Computed values

compound	space group	system	method	result	observed
SnWSe4	Pmn21	at 4 GPa	DFT-r2SCAN	D(E) averaged from about 0.4 eV below to about 0.4 eV above EF 0.399 states/eV per atom	-
vacancy-ordered double perovskite cesium platinum iodide	-	-	LAK	calculated lowest direct bandgap 0.954 eV	band gap = 1.3 eV (powder, experimental gap)
CaCu5-type lanthanum pentanickel	-	+1% biaxial strain in the (0001) plane, other dimensions held	DFT-r2SCAN	D(E) averaged from about 0.2 eV below to about 0.2 eV above EF 0.703 states/eV per atom; degree of spin polarisation around EF -56.14 %; largest atomic spin magnetic moment 0.435 μB	-
TaNbC2	P-3m1	-	DFT-PBE	D(E) averaged from about 0.4 eV below to about 0.4 eV above EF 0.336 states/eV per atom	-